Computed values

| crystal | space group | theory | enthalpy of formation [eV atom⁻¹] | expt. |
|---|---|---|---|---|
| Ra2Cu2VF12 | P-1, No. 2 | r²SCAN+U | -3.07 | - |
| Li2BeCl4 | Pnma, No. 62 | r²SCAN | -1.90 | Li2BeCl4 (phase not stated): formation enthalpy -1.9544 eV/atom (298 K) |
| RbZr5Te8 | C2/m, No. 12 | r²SCAN+rVV10 | -1.13 | - |
| hafnium indium carbide MAX phase | - | r²SCAN | -0.82 | - |
| La2Pt | P4/mmm, No. 123 | r²SCAN | -0.78 | - |
| monoclinic cesium tin trichloride | P21/c, No. 14 | r²SCAN+rVV10 | -1.72 | - |
| triclinic CaSi2O5 | - | r²SCAN | -3.12 | formation enthalpy -2483 kJ/mol (by high-temperature oxide melt calorimetry) |
| CaNi2SiP | P4/nmm, No. 129 | r²SCAN | -0.82 | - |